Si2CO6 (space group C2, No. 5), under 8 GPa by SevenNet-l3i5 (machine-learned potential) -> volume 9.8 Å³ per atom
InGa3TeSe3 (space group P3m1, No. 156), +3% [11-20] uniaxial strain, lateral dimensions fixed by PET-OMat-S+D3(BJ) (machine-learned potential) -> energy relative to the unstrained cell 4.866 meV/atom, uniaxial stress, positive in tension 1.899 GPa
CoPdNi2 (space group Pmm2, No. 25), (010) plane strained biaxially by +1.2% by EAM (force field) -> energy relative to the unstrained cell 3.058 meV/atom, mean in-plane stress, positive in tension 3.235 GPa
SiC (space group R-3m, No. 166), +1.6% [11-20] uniaxial strain, lateral dimensions fixed by GFN1-xTB (tight binding) -> lowest optical phonon at the zone centre (negative if imaginary) 202.1 cm⁻¹
ZnGeO2 (space group P4mm, No. 99) by rev-vdW-DF2 -> formation energy -1.14 eV per atom
Ca2ZrSnO6 (space group I4/m) by HSE06@PBE -> calculated smallest direct gap 6.121 eV
Nb2VGe2 (space group P4/mbm, No. 127) by GGA-PBE -> volume 16.2 Å³ per atom
AgCoBiO4 (space group R-3) by r²SCAN -> largest spin moment on one atom 2.690 μB
Nb2TiWO8 (space group Cm), -1.5% uniaxial strain along [001] by r²SCAN -> lattice constant a 12.51 Å, lattice constant b 3.994 Å, lattice constant c 6.279 Å, density 6.011 g/cm³, mean distance to the nearest neighbour 1.913 Å, shortest distance from Ti to its first shell of neighbours 1.818 Å
CsS2O6 (space group R-3m, No. 166) by GGA-PBE -> elastic constant C13 71.65 GPa, elastic constant C33 231.7 GPa, elastic constant C44 36.35 GPa, Poisson's ratio (Hill average) 0.293, longitudinal speed of sound in a polycrystal 6.515 km/s, transverse speed of sound in a polycrystal 3.523 km/s
PdNi3 (space group C2/m, No. 12) by MEAM (force field) -> bulk modulus 187 GPa
RhCu (space group R-3m) by GGA-PBEsol (remark: doubtful: it includes the strain energy of another functional's geometry) -> formation energy 0.09 eV per atom
ZrOS (space group P213), +0.75% biaxial strain in the (001) plane by GGA-PBEsol -> hole mass (harmonic mean over directions) 0.635 m_e, energy relative to the unstrained cell 0.997 meV/atom, mean in-plane stress, positive in tension 1.539 GPa
SnGeSSe, 2D slab, ε = +2% along the shortest lattice translation, zero transverse strain by GGA-PBEsol -> electron affinity 3.77 eV
NbVO4 (space group Cmmm) by vdW-DF2 -> density of states at the Fermi level 0.615 states/eV per atom, spin polarisation near the Fermi level 88.66 %, largest spin moment on one atom 1.702 μB
ZrSn2Se6 (space group C2/m, No. 12) by LAK -> calculated band gap 0.46 eV
KZn2BO3Cl2 (space group R32, No. 155), (0001) plane strained biaxially by +1.6% by GGA-PBEsol -> strain normal to the (0001) plane -2.190 %
Ni2GaAl3 (space group Pmmm, No. 47), under 3 GPa by GGA-PBE -> density 4.961 g/cm³, mean distance to the nearest neighbour 2.443 Å, mean distance from the Ni site to its 8 nearest neighbours 2.445 Å
La3Tl (space group Pm-3m, No. 221), (001) plane strained biaxially by +1.5% by GGA-PBEsol -> volume 31.1 Å³ per atom [experiment: unstrained La3Tl (Pm-3m): volume 33.75 Å³/atom (diffraction)]
Pb3Sn2S5 (space group C2/m, No. 12), +2.25% shear deformation between [100] and [010] by PET-MAD-S 1.6 (machine-learned potential) -> energy relative to the unstrained cell -7.283 meV/atom, shear stress 0.333 GPa
B2AsSb (space group P-4m2, No. 115) by PBE+D3(BJ) -> calculated smallest direct gap 0.895 eV
zincblende CdSe, (111) plane strained biaxially by +0.75% by Stillinger-Weber (force field) -> energy relative to the unstrained cell 1.092 meV/atom, mean in-plane stress, positive in tension 0.834 GPa
InScAl2O6 (space group P21/c, No. 14) by PET-MAD-S 1.6 (machine-learned potential) -> lowest optical phonon at the zone centre (negative if imaginary) -99.34 cm⁻¹
Co2SeS (space group P-6m2, No. 187) by GGA-PBEsol -> lowest optical phonon at the zone centre (negative if imaginary) 91.92 cm⁻¹